Calculations on rhombohedral Li<sub>2</sub>GeTeO<sub>6</sub> (R3, No. 146) (-0.5% (11-20) biaxial strain) with HSE06@PBE yield a calculated smallest direct gap of 3.303 eV. Experiment gives unstrained Li2GeTeO6 (R3) a band gap of 4.65 eV (powder, diffuse reflectance). Calculations on rhombohedral ZrNbO<sub>4</sub> (R-3m, No. 166) ([11-20] axis strained uniaxially by -1.5%) with DFT-PBE yield a density of states within about 0.2 eV of the Fermi level of 0.957 states/eV per atom, an energy relative to the unstrained cell of 1.380 meV/atom and a uniaxial stress, positive in tension of -2.491 GPa. Calculations on orthorhombic Si<sub>3</sub>CGe<sub>2</sub> (Imm2, No. 44) with GFN1-xTB (tight binding) yield a volume of 18.2 Å³/atom. Calculations on CoAg (P3m1) (-0.5% biaxial strain in the (0001) plane) with optB88-vdW yield a density of states within about 0.2 eV of the Fermi level of 0.609 states/eV per atom, a mean Fermi velocity of 4.588 10⁵ m/s, a spin polarisation near the Fermi level of -50.39 % and a largest spin moment on one atom of 1.660 μB. Calculations on zinc-blende GaP (F-43m) with PBE+D3 yield a calculated smallest direct gap of 1.645 eV. As measured, it has a smallest direct gap of 2.78 eV (zincblende, 300 K). With DFT-r2SCAN, we obtain for trigonal PdAu<sub>3</sub>Sn (P3m1, No. 156) a volume of 19.7 Å³/atom. Calculations on cubic perovskite CaNbO3 (Pm-3m) with DFT-PBEsol (remark: without LO-TO splitting) yield a top optical phonon of 662 cm-1. Calculations on trigonal GaAl<sub>2</sub>Sb<sub>3</sub> (P3m1, No. 156) with SevenNet-0+D3(BJ) (machine-learned potential) yield a lowest optical phonon at the zone centre (negative if imaginary) of 44.66 cm⁻¹. With MACE-MPA-0 (machine-learned potential), we obtain for trigonal La<sub>3</sub>Ti<sub>2</sub>AlO<sub>9</sub> (P-3m1, No. 164) a volume of 11.9 Å³/atom. Calculations on tetragonal CsRbSn<sub>2</sub>I<sub>6</sub> (P4/mmm, No. 123) (external pressure of 2 GPa) with DFT-PBEsol yield a volume of 42.4 Å³/atom. Calculations on orthorhombic W<sub>3</sub>Mo<sub>2</sub>N<sub>5</sub> (Amm2, No. 38) (+1.6% (100) biaxial strain) with PET-OMat-S (machine-learned potential) yield a volume of 10.5 Å³/atom. Calculations on NbMoN2 (Pmm2) with DFT-PBEsol yield a lowest optical phonon at the zone centre (negative if imaginary) of 202.8 cm⁻¹. Calculations on Ge7Si (P3m1) with DFT (LDA) yield an energy of formation of 0.01 eV/atom. With DFT-PBE, we obtain for an atomically thin sheet of ZrMoS<sub>4</sub> (biaxial in-plane strain ε = +2%) an energy relative to the unstrained cell of 10.59 meV/atom and a mean in-plane stress, positive in tension of 2.355 N/m. Calculations on hexagonal pentafluorophosphorane (P6<sub>3</sub>/mmc, No. 194) with DFT-r2SCAN (remark: doubtful) yield a hole mass (harmonic mean over directions) of 8.135 m_e. With DFT-r2SCAN, we obtain for monoclinic ScFe<sub>7</sub>O<sub>12</sub> (Cm, No. 8) a largest spin moment on one atom of 4.050 μB. With WC, we obtain for D03 Fe3Ga (Fm-3m) a net moment of 1.46 μB/atom. With DFT-PBE, we obtain for rutile-type zinc(II) fluoride a static permittivity of 8.6. With PET-MAD-S 1.6 (machine-learned potential), we obtain for rhombohedral BaAu<sub>4</sub>Bi<sub>2</sub> (R-3m, No. 166) (+2% (0001) biaxial strain, out-of-plane dimension fixed) an energy relative to the unstrained cell of 7.016 meV/atom and a mean in-plane stress, positive in tension of 2.069 GPa. With DFT-PBEsol, we obtain for cubic perovskite lanthanum titanium trioxide a volume of 11.9 Å³/atom. In experiments on it, the volume is 12.05 Å³/atom (diffraction). With revPBE, we obtain for rhombohedral MgCdHf<sub>2</sub>O<sub>6</sub> (R3, No. 146) a calculated smallest direct gap of 3.949 eV. Calculations on monoclinic Ge<sub>3</sub>SiO<sub>8</sub> (C2/m, No. 12) (uniaxial [001] strain of -2.4%, laterally clamped) with DFT-PBEsol yield a calculated smallest direct gap of 2.412 eV. Calculations on cubic caesium germanium bromide with CHGNet 0.3.0 (machine-learned potential) (remark: without LO-TO splitting) yield a top optical phonon of 68 cm-1. When CsGeBr3 (R3m) is measured, the highest zone-centre phonon is 160 cm⁻¹ (powder, unpolarised Raman). With DFT-PBEsol, we obtain for an atomically thin sheet of Ge<sub>3</sub>S<sub>4</sub>Se<sub>2</sub> (in the Sn<sub>3</sub>S<sub>4</sub>Se<sub>2</sub> lattice) a mean distance to the nearest neighbour of 2.501 Å, a height between the outermost atoms of 2.786 Å and a mean distance from the Ge site to its 6 nearest neighbours of 2.531 Å. With PBE0@PBE, we obtain for HfSi5N8 (R-3m) (on the lattice of GeSi5N8) a calculated band gap of 3.87 eV. Calculations on monoclinic GeSi<sub>2</sub>O<sub>6</sub> (C2, No. 5) (-1.5% (100) biaxial strain) with DFT-PBE yield a volume of 13.4 Å³/atom. With rev-vdW-DF2, we obtain for trigonal Ge<sub>2</sub>BiGaTe<sub>5</sub> (P3m1, No. 156) (-1.5% (0001) biaxial strain) an energy relative to the unstrained cell of 3.137 meV/atom and a mean in-plane stress, positive in tension of -1.132 GPa. Calculations on Ni3Sn (Fm-3m) with DFT-PBE yield a volume of 13.1 Å³/atom. In experiments on it, the volume is 13.37 Å³/atom (diffraction). With PW91, we obtain for Mg3ZnO4 (R-3m) (remark: doubtful: it includes the strain energy of another functional's geometry) an energy of formation of -2.46 eV/atom. Calculations on cubic Cs<sub>2</sub>WI<sub>6</sub> (Fm-3m, No. 225) with DFT-r2SCAN yield a bulk modulus of 11 GPa. With DFT-PBE, we obtain for AgAlPt3O8 (R3m, rhombohedral) (remark: doubtful) a hole mass (harmonic mean over directions) of 6.438 m_e. Calculations on orthorhombic Pd<sub>2</sub>GeSi (Pmn2<sub>1</sub>, No. 31) (-0.75% (001) biaxial strain) with DFT-r2SCAN yield a lattice constant a of 3.437 Å, a lattice constant b of 5.706 Å, a lattice constant c of 6.263 Å, a density of 8.478 g/cm³, a mean distance to the nearest neighbour of 2.468 Å and a shortest distance from Ge to its first shell of neighbours of 2.506 Å.